WO3 [P-421m], -2.25% biaxial strain in the (100) plane
functional: r2SCAN meta-GGA
atomic volume: 13.5 Å3/atom
lab value: unstrained WO3 (P21/c): volume = 13.24 Å³/atom (diffraction)

Al3Cu2Pd [P4/mmm]
functional: DFT (PBEsol)
atomic volume: 13.3 Å3/atom

Ni3CuAl2 [P4/mmm]
functional: MACE-MPA-0 (machine-learned potential)
elastic stiffness coefficient c44: 113.2 GPa
Poisson's ratio (Hill): 0.347

O3ScY [P2_1/m]
functional: DFT (PBEsol)
E_f: -3.42 eV atom⁻¹

antiperovskite Sr3PbO [Pm-3m], +2% biaxial strain in the (110) plane, other dimensions held
functional: PET-OMAD-S (machine-learned potential)
remark: without LO-TO splitting
maximum zone-center phonon frequency (no LO-TO splitting): 231 1/cm

Hg2S4SeZn3 [Imm2]
functional: r2SCAN meta-GGA
atomic volume: 22.6 Å3/atom

CuW5 [Cmmm]
functional: r2SCAN meta-GGA
near-Fermi-level density of states (DOS, window half-width ≈ 0.4 eV): 0.778 states/eV per atom
highest Gamma-point phonon wavenumber of the calculated cell: 207.1 1/cm

La2SbScTe6 [Cm]
functional: HSE06+D3(BJ)
computed bandgap: 1.06 eV